First-principles data

formula & symmetry & system & functional & remark & result & expt. \\
\hline
Ga$_3$AlN$_4$ & Pm & - & r2SCAN+D3(BJ) & - & volume per atom 11.0 A^3/atom & - \\
Gd$_2$Zn$_{17}$ & R-3m & - & GGA-PBE & - & ρ 7.659 g/cm³; average nearest-neighbor distance 2.638 Å; unit cell dimension a 9.012 Å; lattice parameter c 13.19 Å; ⟨d⟩ from the Gd site to its 19 NNs 3.295 Å & a = 8.994, c = 13.169 Å (diffraction) \\
IrCuAs$_2$I$_2$ & P2$_1$/c & under an applied pressure of 2 GPa & PBE+D3(BJ) & - & volume per atom 20.9 A^3/atom & - \\
Mg$_2$SSe & R-3m & +1.2% equibiaxial strain in (11-20) & PET-OMat-S (machine-learned potential) & - & lowest zone-center optical phonon frequency (negative if imaginary) 118.3 cm^-1 & - \\
Cd$_8$S$_7$Se & P3m1 & - & HSE06@PBE & - & theoretical energy band gap 1.63 eV & - \\
AsSbSeTe$_2$ & - & isolated sheet & r²SCAN & - & theoretical smallest direct gap 0.932 eV & - \\
Pb5Ge7 & P3 & - & PET-OMAD-S (machine-learned potential) & - & lowest zone-center optical phonon frequency (negative if imaginary) 22.87 cm^-1 & - \\
Na$_2$YS$_2$F & Cmmm & in the Na$_2$YSe$_2$F lattice & r²SCAN & - & theoretical energy band gap 2.10 eV & - \\
KLiNb$_2$O$_6$ & R3m & -1.6% equibiaxial strain in (0001) & r²SCAN & - & volume per atom 15.1 A^3/atom & - \\
cubic GeTe & Fm-3m & - & GGA-PBEsol & - & K$_0$ 57 GPa & GeTe (R3m): bulk modulus = 35 GPa (synchrotron powder XRD in a diamond anvil cell) \\
Sr$_2$MgB$_2$Se$_6$ & C2/m & - & GGA-PBEsol & - & volume per atom 23.8 A^3/atom & - \\
Si$_2$GeO$_6$ & C2 & +1.5% equibiaxial strain in (001) & GGA-PBE & - & unit cell dimension a 8.935 Å; unit cell dimension b 5.073 Å; lattice parameter c 5.540 Å; ρ 2.973 g/cm³; average nearest-neighbor distance 1.646 Å; shortest Si–neighbor distance in the first coordination shell 1.629 Å & - \\
RbGaO2 & Fd-3m & - & DFT-LDA & - & volume per atom 17.8 A^3/atom & - \\
GaAl$_3$O$_6$ & R3 & under +3% shear between [11-20] and [1-100] & GGA-PBEsol & doubtful & hole eff. mass (directional harmonic avg.) 1.628 mₑ & - \\
MgZn4S5 & I-4m2 & - & DFT-LDA & - & hole eff. mass (directional harmonic avg.) 0.404 mₑ; modulus of rigidity (Hill average) 32.12 GPa; Hill Young's modulus E$_H$ 85.01 GPa; C$_{11}$ 134.7 GPa; C$_{12}$ 39.09 GPa & - \\
SbAlO$_3$ & R-3c & - & GGA-PBE & - & theoretical energy band gap 1.73 eV & - \\
ScInY$_2$O$_6$ & R3 & - & SevenNet-l3i5+D3(BJ) (machine-learned potential) & without LO-TO splitting & highest-frequency Γ mode without LO–TO splitting 602 cm^-1 & - \\
H$_4$CoO$_2$BrCl & Cm & - & HSE & - & net magnetization 0.33 μB per atom & - \\
Zn$_3$SSe$_2$ & P3m1 & +1% [1-100] uniaxial strain, lateral dimensions fixed & GGA-PBEsol & - & theoretical energy band gap 1.27 eV & - \\
AlGa$_2$N$_3$ & Imm2 & under an applied pressure of 8 GPa & GGA-PBEsol & - & Θ$_D$ (elastic) 684.2 K & - \\
PtPd$_5$Si$_3$ & Amm2 & - & PET-OMat-S (machine-learned potential) & without LO-TO splitting & highest-frequency Γ mode without LO–TO splitting 367 cm^-1 & - \\
L12 TiZn$_3$ & - & - & GGA-PBE & - & DOS within ~0.2 eV of E$_F$ 0.763 states/eV per atom; ⟨v$_F$⟩ 3.664 10⁵ m/s & - \\
GePbCSn & P3m1 & - & PET-OMat-S (machine-learned potential) & - & K$_0$ 53 GPa & - \\
Sn$_2$PbSi & P3m1 & - & LAK & - & theoretical energy band gap 0.00 eV & - \\